Calculated properties

Q: What does PBE0@PBE give for cubic strontium hafnate (Pm-3m)?
A: The theoretical bandgap is 6.23 eV.
In experiments on it, the band gap is 6.1 eV (cubic perovskite).

Q: What does LDA give for hexagonal HfMn<sub>2</sub> (P6<sub>3</sub>/mmc) ((11-20) in-plane biaxial strain of -2%)?
A: The lattice parameter a is 4.742 angstrom, the length of lattice vector c is 7.793 angstrom, the ρ is 12.34 g/cm^3, the average nearest-neighbor distance is 2.466 angstrom, the smallest first-neighbour distance of hafnium is 2.734 angstrom and the longest Hf–neighbour distance in the first coordination sphere is 2.954 angstrom.
Experimentally, unstrained HfMn2 (MgZn2 type (C14), P63/mmc) has a = 5.007, c = 8.237 Å.

Q: What does PW91 give for cubic IrRu<sub>3</sub> (Pm-3m)?
A: The D(E) averaged from about 0.2 eV below to about 0.2 eV above E<sub>F</sub> is 0.917 states/eV per atom and the average Fermi velocity is 6.705 10⁵ m/s.

Task: estimate the GGA-PBE result for rhombohedral AgAsS<sub>2</sub> (R-3m).
Answer: minimum optical phonon frequency ω<sub>min</sub> at the Γ point (imaginary modes negative) -46.01 cm-1

Q: What does GGA-PBE give for monoclinic IrNi<sub>7</sub>Si<sub>8</sub> (Cm) (remark: doubtful: it includes the strain energy of another functional's geometry)?
A: The ΔH<sub>f</sub> is -0.49 eV atom⁻¹.

Q: What does LDA give for TiS2 (P-3m1) (remark: without LO-TO splitting)?
A: The ω<sub>max</sub>(Γ) is 390 cm-1.

Q: What does GGA-PBEsol give for Lu2PBi (R-3m)?
A: The ΔH<sub>f</sub> is -1.14 eV atom⁻¹.

Task: estimate the SevenNet-l3i5 (machine-learned potential) result for Ba2ScTaO6 (P4/mmm).
Answer: G<sub>H</sub> 87.93 GPa, Young's modulus E in the Hill approximation 218.3 GPa, c<sub>11</sub> 288.9 GPa, c<sub>12</sub> 86.75 GPa, c<sub>13</sub> 76.70 GPa and c<sub>33</sub> 220.1 GPa

Q: What does MACE-MPA-0 (machine-learned potential) give for monoclinic ordered In<sub>0.25</sub>Al<sub>0.75</sub>N (C2/m) (remark: doubtful: it relaxed to a cell whose proportions differ from the given one's by over 8%)?
A: The atomic volume is 11.7 Å³ per atom.

Task: estimate the GGA-PBE result for orthorhombic Hf<sub>3</sub>SnO<sub>8</sub> (Amm2).
Answer: theoretical bandgap 3.08 eV

Task: estimate the LDA result for wurtzite indium(III) arsenide (P6<sub>3</sub>mc) (remark: doubtful).
Answer: c<sub>44</sub> 21.98 GPa, Poisson's ratio (Hill) 0.312, empirically predicted hardness H<sub>V</sub> 3.854 GPa, longitudinal wave speed c<sub>L</sub> in a polycrystal 4.049 km/s, polycrystalline transverse sound velocity 2.116 km/s and Debye temperature from elastic constants 233.1 K
Measurements on InAs (F-43m) find a Poisson's ratio of 0.3, a Knoop hardness of 381 kgf/mm² (300 K), a longitudinal speed of sound of 4.2 km/s and a transverse speed of sound of 2.35 km/s. Measurements on InAs (zincblende, F-43m) find a Debye temperature of 251 K (0 K, from elastic constants).

Q: What does MACE-MPA-0 (machine-learned potential) give for hexagonal LiAuSn (P6<sub>3</sub>/mmc)?
A: The atomic volume is 19.6 Å³ per atom.
In experiments on it, the volume is 19.01 Å³/atom (diffraction).

Q: What does SCAN give for TiHf2NbO8 (Pmmm) (-2.4% biaxial strain in the (100) plane)?
A: The net spin moment is 0.04 Bohr magnetons per atom.

Q: What does GGA-PBE give for rhombohedral TaNb<sub>6</sub>C<sub>7</sub> (R-3m)?
A: The lattice parameter a is 3.170 angstrom, the length of lattice vector c is 54.39 angstrom, the ρ is 8.657 g/cm^3, the average nearest-neighbor distance is 2.239 angstrom, the smallest first-neighbour distance of tantalum is 2.231 angstrom and the longest Ta–neighbour distance in the first coordination sphere is 2.231 angstrom.

Q: What does GGA-PBEsol give for rhombohedral lithium osmate (R-3c) ((10-10) in-plane biaxial strain of +1.5%)?
A: The length of lattice vector c is 13.21 angstrom, the ρ is 8.213 g/cm^3, the average nearest-neighbor distance is 1.922 angstrom, the smallest first-neighbour distance of lithium is 1.914 angstrom, the longest Li–neighbour distance in the first coordination sphere is 1.927 angstrom and the (10-10) out-of-plane strain is -1.346 %.
Experiment gives unstrained LiOsO3 (R-3c) a = 5.064, c = 13.211 Å (300 K, neutron powder diffraction).

Q: What does MACE-MPA-0 (machine-learned potential) give for NaO (Pm-3m)?
A: The atomic volume is 12.1 Å³ per atom.
Measurements on NaO (P-62m) find a volume of 12.48 Å³/atom (diffraction).

Task: estimate the GGA-PBEsol result for YScIn2Al2N6 (P3m1) (+1% uniaxial strain along [0001], other dimensions held).
Answer: average nearest-neighbor distance 2.210 angstrom, smallest first-neighbour distance of yttrium 2.329 angstrom and longest Y–neighbour distance in the first coordination sphere 2.336 angstrom

Task: estimate the PBE+D3(BJ) result for TaAsCl (P-3m1).
Answer: theoretical bandgap 0.00 eV

Task: estimate the GGA-PBE result for hexagonal copper scandium oxide (P6<sub>3</sub>/mmc) (lattice fixed to that of CuGaO<sub>2</sub>).
Answer: average nearest-neighbor distance 1.871 angstrom and ⟨d⟩ from the Sc site to its 6 NNs 2.052 angstrom

Task: estimate the GGA-PBEsol result for B-alpha cesium tin triiodide (ε_[001] = +1%, uniaxial).
Answer: atomic volume 47.1 Å³ per atom
In experiments on unstrained CsSnI3 (Pnma), the volume is 43.59 Å³/atom (300 K, diffraction).

Task: estimate the LDA result for monoclinic GeSiN<sub>2</sub>O (Cm) (ε_[100] = -1%, uniaxial).
Answer: theoretical bandgap 3.41 eV

Task: estimate the GGA-PBEsol result for hexagonal AgHgIn<sub>6</sub> (P-6m2) ((0001) in-plane biaxial strain of -0.5%).
Answer: (0001) out-of-plane strain 0.490 %

Q: What does EAM (force field) give for orthorhombic CoAg<sub>2</sub>Cu (Pmm2)?
A: The atomic volume is 14.6 Å³ per atom.

Q: What does GGA-PBE give for tetragonal Mn<sub>5</sub>B<sub>2</sub>As (I4/mcm)?
A: The maximum site-projected spin moment is 1.960 μB.